We ran DFT-r2SCAN on orthorhombic B$_{2}$ReTa$_{4}$W$_{2}$ (Cmmm) and found that its volume is 14.1 Å³/atom.

We ran DFT-r2SCAN on tetragonal GaGe$_{3}$Hf$_{4}$Te$_{4}$ (P$\bar{4}$2m) and found that its volume is 23.6 Å³/atom.

We ran r2SCAN+U+rVV10 on NiO2 (C2/m) and found that its volume is 8.7 Å³/atom.

We ran r2SCAN+rVV10 on monoclinic O$_{8}$S$_{6}$Si$_{4}$W$_{3}$ (C2/m) and found that its volume is 15.9 Å³/atom.

We ran r2SCAN+rVV10 on BiMg2VO6 (Pnma) and found that its volume is 13.0 Å³/atom.

When monoclinic BrF$_{2}$GeH$_{4}$SiY (P2/m) is calculated with DFT-r2SCAN, the volume is 18.1 Å³/atom.

We ran DFT-r2SCAN on orthorhombic C$_{2}$SiV$_{4}$ (Cmcm) and found that its volume is 10.8 Å³/atom.

When orthorhombic S$_{2}$Sc$_{2}$Se (Immm) is calculated with r2SCAN+rVV10, the volume is 22.5 Å³/atom.

We ran DFT-r2SCAN on Mg3Al4C4Se (R-3m) and found that its volume is 12.7 Å³/atom.

When hexagonal B$_{2}$OsRu (P$\bar{6}$m2) is calculated with DFT-r2SCAN, the volume is 10.2 Å³/atom.

When trigonal Ga$_{3}$LiP$_{4}$Sn (P3m1) is calculated with r2SCAN+rVV10, the volume is 21.2 Å³/atom.

When monoclinic As$_{2}$B$_{5}$O$_{26}$P$_{4}$PtV (P2) is calculated with DFT-r2SCAN, the volume is 11.7 Å³/atom.

We ran r2SCAN+rVV10 on rhombohedral ordered Mg$_{0.5}$Hg$_{0.5}$O (R$\bar{3}$m) and found that its volume is 13.1 Å³/atom.

We ran DFT-r2SCAN on tetragonal ordered Sr$_{2}$MgW$_{0.6}$Mo$_{0.4}$O$_{6}$ (I4/m) and found that its volume is 12.3 Å³/atom.

When SrGe3Se4 (R3m) is calculated with B3LYP, the volume is 30.6 Å³/atom.

We ran r2SCAN+rVV10 on orthorhombic Pt$_{7}$S$_{8}$ (Pmmm) and found that its volume is 18.8 Å³/atom.

We ran r2SCAN+U on La2Cu2O5 (Pbam) and found that its volume is 12.7 Å³/atom.

We ran DFT-r2SCAN on DyTaO4 (P2/c) and found that its volume is 12.2 Å³/atom. As measured, it has a volume of 12.36 Å³/atom (diffraction).

When orthorhombic ordered MgGe$_{0.5}$Si$_{0.5}$N$_{2}$ (Pmn2$_{1}$) is calculated with DFT-r2SCAN, the volume is 11.1 Å³/atom.

When Cs2NaInSb2 (Ibam) is calculated with r2SCAN+rVV10, the volume is 38.6 Å³/atom.

When NaLaThRuAsO2Te (P4/nmm) is calculated with DFT-r2SCAN, the volume is 20.2 Å³/atom.

When tetragonal OS$_{3}$Si$_{2}$ (P$\bar{4}$n2) is calculated with r2SCAN+rVV10, the volume is 21.5 Å³/atom.

When SbPO4 (I41/amd) is calculated with DFT-r2SCAN, the volume is 12.5 Å³/atom.

We ran r2SCAN+rVV10 on tetragonal BiNaSe$_{2}$ (I4$_{1}$/amd) and found that its volume is 25.9 Å³/atom.